Simulation summary

Q: What does PBE give for orthorhombic Gd2EuO3 [Imm2] (uniaxially strained by +4.5% along [100])?
A: The cell volume per atom is 20.2 Å^3/atom.

Q: What does rev-vdW-DF2 give for trigonal Pb2Si3C4Ge [P3m1] ((0001) biaxial strain, ε = +0.75%)?
A: The electronic density of states near the Fermi level (within about 0.2 eV) is 0.159 states/eV per atom, the strain energy per atom is 1.667 meV per atom and the mean in-plane normal stress in the tension-positive convention is 2.417 GPa.

Task: estimate the PBEsol result for trigonal HfZr2S6 [P-3m1] ((0001) biaxial strain, ε = -3%).
Answer: out-of-plane strain ε_⊥ for the (0001) orientation 7.750 %

Task: estimate the LDA (VWN) result for orthorhombic TiNb [Cmmm].
Answer: DOS at the Fermi level 1.759 states/eV per atom and average Fermi velocity 3.503 10⁵ m/s

Task: estimate the PBEsol result for cubic iron palladium [Pm-3m] (remark: not the ground state).
Answer: magnetic moment 1.70 μB per atom
When Fe0.5Pd0.5 (alloy, Fm-3m) is measured, the saturation moment per atom is 1.586 μB.

Task: estimate the PBE result for orthorhombic Al6P5As [Pmm2].
Answer: enthalpy of formation -0.60 eV/atom

Q: What does PBEsol give for rhombohedral bismuth [R-3m] ((0001) biaxial strain, ε = -1%)?
A: The electronic density of states near the Fermi level (within about 0.2 eV) is 0.105 states/eV per atom, the strain energy per atom is 1.636 meV per atom and the mean in-plane normal stress in the tension-positive convention is -0.755 GPa.

Task: estimate the LAK result for trigonal B2NSb [P3m1].
Answer: electronic density of states near the Fermi level (within about 0.4 eV) 0.207 states/eV per atom

Q: What does PBE give for Mg2Cd2P2BrCl [C2] (+1.5% uniaxial strain along [010])?
A: The cell volume per atom is 29.0 Å^3/atom.

Q: What does PET-OMat-S (machine-learned potential) give for orthorhombic TiGeSi [F222] (uniaxially strained by -1.5% along [001])?
A: The strain energy per atom is 3.222 meV per atom and the uniaxial stress σ (positive in tension) is -4.678 GPa.

Q: What does AM05 give for trigonal AlGa3N4 [P3m1] (-2.25% strain along [11-20], no Poisson relaxation)?
A: The electron effective mass m* is 0.21 m_0.

Task: estimate the PBE result for hcp copper ((11-20) biaxial strain, ε = +2.4%).
Answer: electronic density of states near the Fermi level (within about 0.2 eV) 0.329 states/eV per atom, average Fermi velocity 9.595 10⁵ m/s and mean in-plane normal stress in the tension-positive convention 4.723 GPa

Task: estimate the HSE06@PBE result for B1 silver chloride.
Answer: theoretical bandgap energy 2.37 eV
Experiment gives it a band gap of 3.2 eV (rock-salt, 300 K, indirect).

Task: estimate the PBE+D3(BJ) result for orthorhombic ZrGeTe4 [Cmc2_1].
Answer: enthalpy of formation -0.53 eV/atom

Q: What does LAK give for a sheet of Mg2Cd2I5Cl3?
A: The theoretical bandgap energy is 2.81 eV.

Q: What does SevenNet-l3i5 (machine-learned potential) give for triclinic Al2SnO5 [P-1] ((001) biaxial strain, ε = +0.8%)?
A: The cell volume per atom is 11.0 Å^3/atom.

Q: What does r2SCAN give for monoclinic Al5Co2MnPtNi [Pm] (in the Fe5Co2MnPtNi lattice) (remark: doubtful)?
A: The electronic density of states near the Fermi level (within about 0.2 eV) is 0.295 states/eV per atom, the spin polarization near E_F is -2.43 % and the maximum site-projected spin moment is 1.691 Bohr magnetons.

Q: What does LDA give for orthorhombic CuAl5 [Pmmn]?
A: The electronic density of states near the Fermi level (within about 0.4 eV) is 0.394 states/eV per atom.

Task: estimate the rev-vdW-DF2 result for trigonal NbSbBr [P3m1].
Answer: electronic density of states near the Fermi level (within about 0.2 eV) 0.819 states/eV per atom and average Fermi velocity 3.206 10⁵ m/s

Q: What does r2SCAN give for orthorhombic perovskite barium titanate?
A: The theoretical bandgap energy is 2.56 eV.
As measured, BaTiO3 (perovskite, P4mm) has a band gap of 3.3 eV (approximate).

Task: estimate the PBE result for LiGdOS [P4/nmm] (-1% biaxial strain in the (001) plane).
Answer: unit-cell edge length a 3.841 Å, lattice constant c 8.684 Å, calculated density 5.503 g/cm³, average distance from each atom to its closest neighbor 2.341 Å, shortest S–X distance (X in the first shell) 2.421 Å and distance from sulfur to the furthest atom in its first coordination sphere 2.421 Å

Task: estimate the HSEsol result for PbGe4Se3Te2 [R3m] (+2.4% biaxial strain in the (0001) plane).
Answer: theoretical bandgap energy 0.96 eV

Q: What does HSE06 give for rhombohedral SrBi2SnO6 [R32]?
A: The theoretical bandgap energy is 1.58 eV.

Task: estimate the PW91 result for trigonal AgSbSeTe [P3m1] ((0001) biaxial strain, ε = +2%) (remark: doubtful: the gap is so narrow that the bands may be crossed or inverted).
Answer: theoretical bandgap energy 0.06 eV